DFT results

r2SCANh predicts that LiIrSe2 (space group #164) (under an applied pressure of 4 GPa) has a calculated min. direct gap of 1.673 eV.

HSE gives Ga3Al2N3As2 (space group #8) a calculated min. direct gap of 0.283 eV.

DFT-LDA predicts that Li10Zn4O9 (space group #137) ((001) plane strained biaxially by +1.5%, remaining dimensions unchanged) has a calculated min. direct gap of 2.476 eV.

r²SCAN predicts that CaSnS3 (space group #63) (keeping the SrSnS3 lattice) has a calculated min. direct gap of 0.723 eV. Experimentally, CaSnS3 (orthorhombic, Pnma) has a band gap of 1.72 eV (film).

GGA-PBEsol gives LuInC3N6 (space group #146) a calculated min. direct gap of 2.893 eV.

M06-SX predicts that Pb2Te3 (space group #15) has a calculated min. direct gap of 1.060 eV.

TM predicts that K2PbCl4 (space group #12) ((001) in-plane biaxial strain of -0.8%) has a calculated min. direct gap of 3.611 eV.

r²SCAN gives PbSn2Mg2Te5 (space group #107) (+2% [110] uniaxial strain) a calculated min. direct gap of 0.805 eV.

HSE predicts that LiAgBa2Te2F2 (space group P-4m2) (on the lattice of LiAgPb2Te2F2) has a calculated min. direct gap of 2.913 eV.

HSE predicts that AgSbS2 (space group #62) (under an applied pressure of 3 GPa) has a calculated min. direct gap of 2.169 eV and a median energy of optical excitations of 4.756 eV. Experimentally, AgSbS2 (miargyrite, monoclinic, Cc) at ambient pressure has a band gap of 1.72 eV (powder, diffuse reflectance spectroscopy).

N12-SX predicts that In2Ga2SSe3 (space group #6) ((001) in-plane biaxial strain of -3.6%) has a calculated min. direct gap of 2.367 eV.

HSE predicts that cubic pyrochlore Ca2Ta2O7 ((001) plane strained biaxially by +2%, remaining dimensions unchanged) has a calculated min. direct gap of 3.697 eV, a harmonic mean of the directional hole effective masses of 1.787 m0, a strain energy of 11.59 meV per atom and a mean in-plane stress (negative in compression) of 7.316 GPa.

evGW@r2SCAN gives Y2ScAlO6 (space group #12) a calculated min. direct gap of 6.821 eV.

DD-r2SCANH predicts that SiCl4 (space group #15) has a calculated min. direct gap of 9.739 eV and a median energy of optical excitations of 14.61 eV.

PBE0-1/3 predicts that C4H7BrINTe2 (space group #9) (+1% [001] uniaxial strain) has a calculated min. direct gap of 4.064 eV.

B3LYP predicts that CsRb3Na2Li2Te4 (space group #42) has a calculated min. direct gap of 3.385 eV.

HSE06+D3 predicts that Hf2Sn3S2Se8 (space group #156) has a calculated min. direct gap of 1.669 eV.

HSE gives Cu4Co3IrTe8 (space group #166) (remark: doubtful) a calculated min. direct gap of 0.854 eV.

r2SCAN0 gives CsNaZnS2 (space group C2/c) (+3% uniaxial strain along [100]) a calculated min. direct gap of 4.526 eV.

r2SCAN+D3(BJ) predicts that KBe2BO3F2 (space group #155) has a calculated min. direct gap of 6.867 eV. In experiments on it, the optical gap is 8.43 eV (UV absorption edge).

HSE06+D3(BJ) gives TiSHCl (space group #160) (keeping the ZrSHCl lattice) a calculated min. direct gap of 1.883 eV.

r2SCAN0 gives Cd3Zn2Se5 (space group #44) a calculated min. direct gap of 2.683 eV. Measurements on Cd0.6Zn0.4Se (alloy, hexagonal wurtzite, P63mc) find a band gap of 2.2 eV (film, 300 K, optical transmission).

r2SCAN+D3(BJ) predicts that C3H12TlN (space group #160) (under an applied pressure of 3 GPa) has a calculated min. direct gap of 5.085 eV.

DFT-LDA predicts that CuScOTe (space group #129) has a calculated min. direct gap of 0.791 eV.